DFT results

When Pt5SSe5Te4 (P3m1) (biaxially strained by -3% in the (0001) plane, cell otherwise fixed) is calculated with PBE+D3(BJ), the mean distance to the nearest neighbour is 2.544 Å, the shortest distance from Pt to its first shell of neighbours is 2.468 Å and the longest distance from Pt to its first shell of neighbours is 2.617 Å.
We ran MACE-MPA-0 (machine-learned potential) on AlN6Sc2Y3 (Cm) (biaxially strained by +1.6% in the (100) plane, cell otherwise fixed) and found that its energy relative to the unstrained cell is 8.679 meV/atom and its mean in-plane stress, positive in tension is 6.267 GPa.
We ran DFT (PBEsol) on a two-dimensional crystal of GeMnP2Te6 and found that its net moment is 0.11 μB/atom.
We ran PBE+D3(BJ) on NbWS3Se (P3m1) (-2.4% biaxial strain in the (0001) plane, other dimensions held) and found that its mean distance to the nearest neighbour is 2.440 Å, its shortest distance from S to its first shell of neighbours is 2.400 Å and its longest distance from S to its first shell of neighbours is 2.440 Å.
When Ge3Ta5 (P6_3/mcm) (constrained to the Ta5Si3 lattice) is calculated with DFT (PBEsol), the mean distance to the nearest neighbour is 2.590 Å and the mean distance from the Ge site to its 11 nearest neighbours is 2.746 Å.
When GeSi2O6 (C2) (-1% uniaxial strain along [001]) is calculated with PET-OMAD-S (machine-learned potential) (remark: without LO-TO splitting), the top optical phonon is 1085 cm-1.
Experimentally, unstrained Li2MnO2 (P-3m1) has a volume of 9.38 Å³/atom (diffraction). When 1T-Li2MnO2 (+1% strain applied along the [0001] axis) is calculated with rigid-ion Morse (force field), the volume is 9.4 Å³/atom.
When BaO6Pt3 (Cmmm) is calculated with DFT (PBEsol), the energy of formation is -0.96 eV/atom.